Computed values

[r²SCAN+D3(BJ)] monoclinic zirconium trisulfide (P21/m, no. 11), uniaxial [010] strain of -3%: V/N = 20.5 Å³ per atom
[r²SCAN-L] trigonal AlZnAu2Mg (P3m1, no. 156): V/N = 18.2 Å³ per atom
[TPSS] hexagonal ReTaSi (P-62m, no. 189): V/N = 14.8 Å³ per atom
[rVV10] triclinic sulfur dioxide (P1, no. 1), external pressure of 0.5 GPa: V/N = 16.9 Å³ per atom; vs lab value: SO2 (Aea2) at ambient pressure: volume 18.45 Å³/atom (143 K, diffraction)
[MS-B86bl] platinum: V/N = 14.9 Å³ per atom; vs lab value: volume 15.09 Å³/atom (diffraction)
[optPBE-vdW] rhombohedral Cd3ZnTe4 (R3m, no. 160): V/N = 35.0 Å³ per atom
[SCAN+rVV10] tetragonal Ir2LaB2N (I4/mmm, no. 139): V/N = 12.5 Å³ per atom
[MACE-MPA-0 (machine-learned potential)] Mg2ZnCo2O5 (Imm2): V/N = 12.4 Å³ per atom
[HSE06 hybrid DFT] C15 Cr2Zr: V/N = 14.7 Å³ per atom; vs lab value: volume 15.65 Å³/atom (diffraction)
[DFT (PBEsol)] rhombohedral AlInP2 (R3m, no. 160), (11-20)-plane biaxial strain: +1%: V/N = 23.1 Å³ per atom
[DFT (PBEsol)] trigonal Zr6CN5 (P-3m1, no. 164): V/N = 12.0 Å³ per atom
[PET-OMAD-S (machine-learned potential)] tetragonal Pd2Ti (I4/mmm, no. 139), uniaxial [100] strain of +1%: V/N = 14.9 Å³ per atom
[BEEF-vdW] orthorhombic LiRbCl2 (Cmcm, no. 63): V/N = 28.3 Å³ per atom
[DFT (PBEsol)] cubic InCa3O (Pm-3m, no. 221), external pressure of 2 GPa: V/N = 21.6 Å³ per atom
[r2SCAN meta-GGA] rhombohedral Zn2CdMg2S5 (R3m, no. 160): V/N = 21.9 Å³ per atom
[r2SCAN meta-GGA] cubic TiHf3N (Pm-3m, no. 221): V/N = 17.5 Å³ per atom